1. NaCl-type strontium monotelluride, geometry: r2SCAN-rVV10: HSE06 hybrid DFT calculated smallest direct gap 3.26 eV; vs experimental value: smallest direct gap 3.6 eV (optical spectroscopy)
2. orthorhombic BaTm2ZnO5 [Pnma]: HSE06+D3 formation energy from the elements -3.2 eV per atom